Simulation summary

B₄N₂PAs(11-20) slab [P3m1], 4.4 Å film by r2SCAN meta-GGA (remark: doubtful: it includes the strain energy of another functional's geometry) => surface energy per unit area 0.10 J/m²
InScAl₂O₆(010) slab [P2₁/c], 5.1 Å film by DFT-LDA => E_vac − E_CBM 4.52 eV
Hg2ZnTe3 [Imm2] by PBE+D3(BJ) => calculated E_gap (HOMO-LUMO) 0.037 eV
rock-salt TlBr(110) slab [Fm-3m], 18.6 Å film by DFT (PBEsol) => surface energy per unit area 0.17 J/m²
CdZnP2S6 [C2], neutral P-on-S antisite (site 2 of 3), 30-atom cell, from the pure elements by PBE+D3(BJ) => energy of formation 2.10 eV
TiTaSi₂(100) slab [Immm], 8.9 Å film by PW91 (remark: doubtful) => N(E) within ~0.2 eV of E_F 0.721 states/eV per atom
HfTa2C3 [Immm] by DFT (PBEsol) => N(E) within ~0.2 eV of E_F 0.275 states/eV per atom
Sc₂InN₃ [Immm] by r2SCAN meta-GGA => unit-cell parameter a 3.230 angstrom, lattice constant b 4.558 angstrom, unit-cell edge length c 9.621 angstrom
CoNiGeSi [Pmn2₁] by r2SCAN meta-GGA => volume per atom 12.4 Å3/atom
GaSb, (110) slab, about 9 Å thick, with N for the outermost Sb by DFT (PBE) => vacuum work function 4.78 eV
Bi3Te2Se [P3m1], Br substituting for Se (site 1 of 2), 1 in 6 by PBE+D3(BJ) (remark: doubtful) => total spin moment m_s of the cell 0.317 μ_B, maximum local spin moment 0.038 μ_B
CsCl-type YCu(110) slab, 7.3 Å film by DFT (PBEsol) => nearest-neighbor distance averaged over all atoms 2.880 angstrom, vertical distance between the film's topmost and bottommost nuclei 4.861 angstrom, shortest interatomic distance 2.789 angstrom
ReSTe [I-4m2], Va_Te⁰, 24-atom cell by DFT (PBE) (remark: doubtful) => total spin moment m_s of the cell 0.112 μ_B, maximum local spin moment 0.064 μ_B
K₂S₃(100) slab [Cmc2₁], 3.7 Å film by DFT (PBE) => E_vac − E_CBM 3.01 eV
TiTaC [Imma], Va_C⁰ (next to 2 Ta and 4 Ti), 24-atom cell, from the pure elements by r2SCAN meta-GGA => energy of formation 2.82 eV
CrNbC₂(11-20) slab [P-6m2], 8.7 Å film by r2SCAN meta-GGA (remark: doubtful) => vacuum work function 3.77 eV
HfO2 [Pca21], (100) surface, 10.5 Å film by HSE06@PBE => calculated minimum vertical band gap 3.576 eV [experiment: bulk HfO2 (monoclinic, P21/c): smallest direct gap 5.61 eV (powder, 300 K, diffuse reflectance)]
GeSiO4 [C2] by PBEsol+D3 => volume per atom 14.4 Å3/atom
Ru₅Pt₃ [C2], Au_Pt (site 1 of 2), 16.7% Au by DFT (PBEsol) => unit-cell parameter a 9.180 angstrom, lattice constant b 4.714 angstrom, unit-cell edge length c 5.464 angstrom, average distance from the impurity site to the 12 nearest atoms 2.749 angstrom, change in cell volume per atom 0.825 %
Cd₈Zn₈SbSe₁₁Te₄ [Fmm2] by DFT-LDA (remark: doubtful) => maximum local spin moment 0.000 μ_B
HfNb2Mo3N6 [P-62m] by DFT (PBEsol) => volume per atom 10.4 Å3/atom
NiS(001) slab [Fm-3m], 9.3 Å film by DFT (PBE) => vacuum work function 4.99 eV
AuZn [P6₃/mmc], Va_Au⁰, 32-atom cell by BLYP (remark: doubtful: the k-mesh, or the interpolation on it, may be too coarse) => N(E) within ~0.4 eV of E_F 0.272 states/eV per atom
LaCu2Sn2 [P4/nmm] by r2SCAN meta-GGA => N(E) within ~0.4 eV of E_F 0.345 states/eV per atom
B2 CoAl(110) slab [Pm-3m], 9.9 Å film by DFT-LDA => vacuum work function 5.11 eV
CSi3 [P3m1], (11-20) surface, 8.4 Å film by DFT (PBEsol) => ionization energy 4.64 eV
CoNiSi [Pnma], (100) surface, 9.8 Å film by DFT (PBEsol) => surface energy per unit area 2.59 J/m²
Al2AsN [P4/mmm] by vdW-DF-cx (remark: doubtful) => N(E) within ~0.4 eV of E_F 0.160 states/eV per atom
YIn₃N₄ [Pm-3m] by r2SCAN meta-GGA => theoretical density 7.668 g/cm^3, nearest-neighbor distance averaged over all atoms 2.366 angstrom, unit-cell parameter a 4.732 angstrom, average bond length from Y to its 6 closest atoms 2.366 angstrom, average bond length from In to its 6 closest atoms 2.366 angstrom
Ca₂MgPtPd(100) slab [Imm2], 8.7 Å film by DFT (PBE) => surface energy per unit area 0.90 J/m²
Hf₂SSeTe₂ [Cm], ultrathin sheet, 1 layer by rev-vdW-DF2 => vacuum work function 4.98 eV
InGaN₂(010) slab [Cm], 5.0 Å film by r²SCAN+D3(BJ) => calculated minimum vertical band gap 0.931 eV [experiment: In0.5Ga0.5N (alloy, wurtzite, P63mc): band gap 1.75 eV (film, 295 K, optical absorption)]